Simulation summary

Measurements on unstrained AlF3 (R-3c) find a band gap of 11.0 eV (approximate value).
Q: What does PBE0@PBE give for alpha-AlF3 (R-3c) (-1.5% biaxial strain in the (0001) plane)?
A: The calculated E$_g$ is 11.19 eV.

Task: estimate the AM05 result for CaGa2 (R-3m).
Answer: atomic volume 23.8 Å³/atom

Task: estimate the DFT (PBEsol) result for TiTaC$_2$ (P$\bar{4}$m2) (keeping the TaSiC$_2$ lattice).
Answer: mean nearest-neighbor separation 1.989 Å and mean bond length between the Ti site and its 4 nearest neighbours 1.983 Å

When PbF2 (Fm-3m) is measured, the highest zone-centre phonon is 257 cm⁻¹ (300 K, Raman scattering).
Q: What does DFT (PBE) give for β-plumbous fluoride (remark: without LO-TO splitting)?
A: The ω$_{max}$(Γ) is 264 1/cm.